First-principles data

crystal	space group	system	functional	theoretical smallest direct gap [eV]	expt.
InAlP2	P3m1	-4.5% biaxial strain parallel to (0001), zero out-of-plane strain	B3LYP	2.993	Al0.5In0.5P (alloy, F-43m): smallest direct gap = 2.61 eV (film, 6e+17 carriers per cm³, p-type cladding layer in laser structure, photoreflectance)
CaCd2P2	P-3m1	-	PBE+D4	0.868	band gap = 1.58 eV (powder, photoluminescence)
α-boron	R-3m	-	optB86b-vdW	1.804	B (amorphous): smallest direct gap = 2.08 eV (298 K, onset of direct absorption, tentative assignment, 0.37 um film, optical absorption)
RbLiS	P4/nmm	-	PBEsol0	4.698	-
cubic boron arsenide	-	+3% biaxial strain parallel to (001), zero out-of-plane strain	SCAN	3.196	unstrained BAs (zinc blende, F-43m): smallest direct gap = 4.12 eV (300 K, spectroscopic ellipsometry)
Al2AsSb	P-4m2	P = 3 GPa	WC	0.584	-
Ba2GeO4	I4/mmm	-	GGA-PBEsol	2.808	-
potassium iodide	Fm-3m	P = 2 GPa	MS2	5.013	KI (rocksalt, Fm-3m) at ambient pressure: band gap = 6.0 eV
rock salt magnesia	-	under +1.5% shear between [001] and [110]	HSE06@PBE	6.410	unstrained MgO (rock-salt, Fm-3m): band gap = 7.8 eV (approximate)
cubic BaCl2	Fm-3m	at 4 GPa	GW (G0W0 from PBE)	8.051	-
ZrO2	P42/nmc	+3% biaxial strain in the (001) plane	GW (G0W0 from PBE)	4.952	ZrO2 (tetragonal, P42/nmc): smallest direct gap = 5.87 eV (film, nanostructure, 5 nm layers in Al2O3 nanolaminate, Al2O3 absorption subtracted, optical transmission and reflection)
cristobalite-type BPO4	I-4	-	GGA-PBE	7.548	-
wurtzite zinc telluride	P63mc	+2.4% [0001] uniaxial strain, lateral dimensions fixed	HSE06	2.112	ZnTe (P63mc): band gap = 2.3 eV (nanostructure, micro-photoluminescence of single nanowires at room temperature)
SrZn2As2	P-3m1	cell parameters taken from SrZn2P2	HSE06@PBE	1.480	-
antiperovskite Ca3NBi	Pm-3m	cell parameters taken from Ca3NSb	GGA-PBE	0.389	-
zinc blende cadmium sulphide	-	P = 4 GPa	HSE06	2.012	CdS (zincblende, F-43m) at ambient pressure: band gap = 2.4 eV (300 K, direct)